DFT results

BeLi2SiTe4 (I-42m) was studied in DFT (r2SCAN), where its formation energy equals -0.57 eV/atom. Within OFR2, intermetallic Li3Sn (Fm-3m, #225) is found to have a formation energy of -0.40 eV/atom. Within MACE-MPA-0 (machine-learned potential), the silver manganese titanium selenide AgMnTiSe4 (Imma, #74) (remark: without LO-TO splitting) is found to have a highest zone-center phonon frequency of 231 cm-1. the nickel palladium tin antimonide Ni6Pd2Sn3Sb (Pmm2, #25) (+1% strain applied along the [001] axis) was studied in DFT (PBEsol), where its density of states within about 0.4 eV of the Fermi level equals 0.654 states/eV per atom, its energy relative to the unstrained cell equals 0.720 meV/atom and its uniaxial stress, positive in tension equals 1.460 GPa. Within HSE06+D3, C4H7BrINS2 (Cc, #9) (-3% strain applied along the [100] axis) is found to have a lattice constant a of 15.26 Å, a lattice constant b of 5.910 Å, a lattice constant c of 12.28 Å, a density of 2.433 g/cm³, a mean distance to the nearest neighbour of 1.389 Å and a shortest distance from S to its first shell of neighbours of 1.692 Å. When C4H7BrINS2 (Cc) is measured, a = 15.687, b = 5.807, c = 12.675 Å (293 K, X-ray diffraction, on the paper's own axes). Within DFT (r2SCAN), Ta5Au3 (P4/mmm) (on the lattice of Zr5Au3) is found to have a density of states within about 0.2 eV of the Fermi level of 1.254 states/eV per atom. intermetallic Co2Al (P6_3/mmc, #194) was studied in RPA@PBEsol (remark: doubtful: it includes the strain energy of another functional's geometry), where its formation energy equals -0.12 eV/atom. Within DFT (PBEsol), beta-magnesium silicide (+2.4% strain applied along the [111] axis) is found to have a lowest optical phonon at the zone centre (negative if imaginary) of 251.9 cm⁻¹. Within PBEsol+SOC, VSiGe (P3_112, #151) is found to have a computed band gap of 0.00 eV. intermetallic Hf2ZnAl (Amm2, #38) was studied in DFT (PBEsol), where its density of states within about 0.2 eV of the Fermi level equals 0.798 states/eV per atom, its mean Fermi velocity equals 3.775 10⁵ m/s, its shear modulus (Hill average) equals 75.36 GPa, its Young's modulus (Hill average) equals 187.2 GPa, its energy relative to the Pmmm structure equals -29.23 meV/atom and its Poisson's ratio (Hill average) equals 0.242. Within r2SCAN+rVV10, GeSnS2Te2 (P-3m1, #164) is found to have a formation energy of -0.08 eV/atom. Within PET-MAD-S 1.6 (machine-learned potential), RbIF6 (R-3m, #166) is found to have a shear modulus (Hill average) of 5.15 GPa, a Young's modulus (Hill average) of 13.73 GPa, an elastic constant C11 of 28.84 GPa, an elastic constant C12 of 9.63 GPa, an elastic constant C13 of 6.12 GPa and an elastic constant C33 of 23.62 GPa. SnGe4Si7 (Cm, #8) was studied in DFT (PBEsol), where its shortest distance from Si to its first shell of neighbours equals 2.337 Å and its longest distance from Si to its first shell of neighbours equals 2.554 Å. Within PET-OMat-S (machine-learned potential), intermetallic Y2Pt10Zn3Ga (Amm2, #38) is found to have a lowest optical phonon at the zone centre (negative if imaginary) of 66.95 cm⁻¹. Cd7STe6 (R3m) (-0.5% biaxial strain in the (0001) plane) was studied in DFT (PBEsol), where its volume equals 32.6 Å³/atom. Within DFT (r2SCAN), the indium aluminum antimonide In4Al3Sb7 (R3m, #160) (biaxially strained by +3% in the (0001) plane) is found to have a volume of 34.2 Å³/atom.